DFT results

HLE17 run on ZnTe (P6422) finished: computed electronic band gap = 0.9 eV; vs experiment: ZnTe (cubic, F-43m): band gap = 2.26 eV (300 K)
DFT-r2SCAN run on hexagonal CoIr3Ge2 (P-6m2, no. 187), at p = 6 GPa finished: density of states within about 0.2 eV of the Fermi energy = 0.567 states/eV per atom
DFT-r2SCAN run on monoclinic ordered YGa0.5Al0.5N2 (C2/m, no. 12), -0.5% strain applied along the [010] axis finished: volume = 12 Å³/atom
DFT-r2SCAN run on hexagonal Hf6RhSn2 (P-62m, no. 189) finished: computed electronic band gap = 0.0 eV
DFT-PBEsol run on orthorhombic MgNb2O5 (Cmcm, no. 63) finished: volume = 12 Å³/atom
DFT-PBEsol run on tetragonal YBiO4 (I4_1/amd, no. 141) (remark: doubtful: two programs disagree under PBEsol) finished: computed electronic band gap = 0.8 eV
DFT-r2SCAN run on orthorhombic ordered PbS0.2Te0.8 (Imm2, no. 44) finished: CBM effective mass = 0.70 m_e
DFT-HSE06 run on scheelite scandium vanadate, -2.4% strain applied along the [110] axis finished: volume = 10 Å³/atom; vs experiment: unstrained ScVO4 (I41/amd): volume = 11.72 Å³/atom (diffraction)
DFT-r2SCAN run on orthorhombic Hf3NbCN2 (Imm2, no. 44), -1% strain applied along the [001] axis finished: density of states within about 0.2 eV of the Fermi energy = 0.424 states/eV per atom, strain energy per atom = 1.741 meV atom⁻¹, uniaxial stress σ (positive in tension) = -4.012 GPa
DFT-PBEsol run on tetragonal Mn5Fe2Pt7 (P4/mmm, no. 123) (remark: not the ground state) finished: magnetic moment per atom = 2.0 Bohr magnetons per atom
DFT-PBEsol run on tetragonal YCu2AlCd (I4mm, no. 107), at p = 5 GPa finished: density of states within about 0.2 eV of the Fermi energy = 0.616 states/eV per atom
SOGGA run on rhombohedral In4AlN4Sb (R3m, no. 160), biaxially strained by -1% in the (0001) plane finished: computed electronic band gap = 0.0 eV
HSE06+D3(BJ) run on monoclinic C6H5ClN2O2 (Pc, no. 7) finished: computed electronic band gap = 2.2 eV
DFT-HSE06 run on Pb2MnZnO2SeS (P3m1) finished: volumetric mass density = 6.789 g cm⁻³, mean nearest-neighbor separation = 2.206 Å, unit-cell edge length a = 3.923 Å, cell parameter along the c axis = 24.88 Å, average distance from the Pb site to its 3 nearest neighbors = 2.434 Å
MACE-MPA-0 (machine-learned potential) run on cubic Fe3Ge (Pm-3m, no. 221) finished: volume = 12 Å³/atom; vs experiment: Fe3Ge (P63/mmc): volume = 12.21 Å³/atom (diffraction)
HISS+SOC run on tetragonal YPt2Ge2 (P4/nmm, no. 129), at p = 6 GPa finished: density of states within about 0.2 eV of the Fermi energy = 0.354 states/eV per atom
DFT (LDA) run on MnCoNi2B4 (Pm) finished: density of states within about 0.2 eV of the Fermi energy = 0.456 states/eV per atom, largest on-site spin moment = 0.000 Bohr magnetons
TPSS run on orthorhombic Y2Ir2Co (Immm, no. 71) finished: magnetic moment per atom = 0.3 Bohr magnetons per atom
DFT-r2SCAN run on orthorhombic ordered Sc2Si0.5Ge0.5S (Cmmm, no. 65) finished: formation enthalpy = -1.5 eV atom⁻¹
DFT-r2SCAN run on tetragonal Ca5Pb4Al (P4/mmm, no. 123) finished: density of states within about 0.2 eV of the Fermi energy = 0.365 states/eV per atom
DFT (LDA) run on C5H8NO3PTe (P21/c) finished: computed smallest valence-to-conduction band gap at the same k-point = 1.654 eV
MN15-L run on tetragonal CaCuFeGe2 (I-4m2, no. 119), biaxially strained by +2.4% in the (001) plane (remark: not the ground state) finished: magnetic moment per atom = 0.6 Bohr magnetons per atom
HSE06+D3 run on O1-nickel dioxide (P-3m1, no. 164), +3% strain applied along the [0001] axis finished: computed smallest valence-to-conduction band gap at the same k-point = 2.942 eV, direction-averaged hole mass mh (harmonic mean) = 1.909 m_e
DFT-HSE06 run on monoclinic Cd2TaN3 (C2/m, no. 12), under uniaxial strain of +2.4% in the [100] direction, other dimensions fixed finished: computed electronic band gap = 2.1 eV